With DFT-r2SCAN, we obtain for Ni5LiP (space group P4/mmm) (+3% uniaxial strain along [110]) a volume of 11.2 Å³ per atom. Calculations on monoclinic C6H6N2OS2 (space group P21, no. 4) (2 GPa) with PBEsol+D3(BJ) yield a volume of 9.6 Å³ per atom. In the lab, C6H6N2OS2 (P21) at ambient pressure shows a volume of 11.79 Å³/atom (203 K, diffraction). With DFT-PBEsol, we obtain for orthorhombic Sc3SbIn2F14 (space group Imm2, no. 44) a volume of 15.0 Å³ per atom. Calculations on monoclinic Te2PtS6 (space group C2/m, no. 12) (-0.75% uniaxial deformation along [010]) with r²SCAN+D3(BJ) yield a volume of 23.7 Å³ per atom. With PET-OMat-S (machine-learned potential), we obtain for C11b Cr2Al (space group I4/mmm, no. 139) (+0.5% uniaxial deformation along [001]) a volume of 12.9 Å³ per atom. Calculations on rhombohedral Au4In3Sn3Sb2 (space group R3m, no. 160) (biaxial ε∥ = -0.5%, (0001) plane) with DFT-PBEsol yield a volume of 24.5 Å³ per atom. With DFT-r2SCAN, we obtain for ScInCS (space group P2/m) (+1% uniaxial strain along [001]) a volume of 16.2 Å³ per atom. With DFT-PBEsol, we obtain for orthorhombic Na2AgAuTe2 (space group Ama2, no. 40) a volume of 25.9 Å³ per atom. With DFT-HSE06, we obtain for cubic perovskite potassium metaniobate (+1% uniaxial deformation along [001]) a volume of 12.7 Å³ per atom. As measured, unstrained KNbO3 (P4mm) has a volume of 12.98 Å³/atom (diffraction). With DFT-PBEsol, we obtain for rhombohedral NaSbSe2 (space group R-3m, no. 166) a volume of 25.4 Å³ per atom. Calculations on Pb2CdSn2S5 (space group R-3m) with DFT-PBEsol yield a volume of 23.6 Å³ per atom. With MACE-MPA-0 (machine-learned potential), we obtain for orthorhombic Fe5Ir (space group Cmmm, no. 65) (5 GPa) a volume of 12.2 Å³ per atom. Calculations on trigonal CoNi3Cu2 (space group P3m1, no. 156) (+1.2% uniaxial deformation along [11-20]) with EAM (force field) yield a volume of 11.3 Å³ per atom. With DFT-r2SCAN, we obtain for monoclinic Sc5SiSe4S (space group C2/m, no. 12) (biaxial ε∥ = -2%, (001) plane) a volume of 21.0 Å³ per atom. With MACE-MPA-0 (machine-learned potential), we obtain for Ca2MnBiO6 (space group C2/m) (-2.4% uniaxial strain along [010]) a volume of 13.0 Å³ per atom. With DFT (LDA), we obtain for monoclinic C12H9NOS2 (space group P21/c, no. 14) (2 GPa) (remark: doubtful: the cell isn't fully relaxed) a volume of 9.0 Å³ per atom. As measured, C12H9NOS2 (P21/c) at ambient pressure has a volume of 11.04 Å³/atom (100 K, diffraction).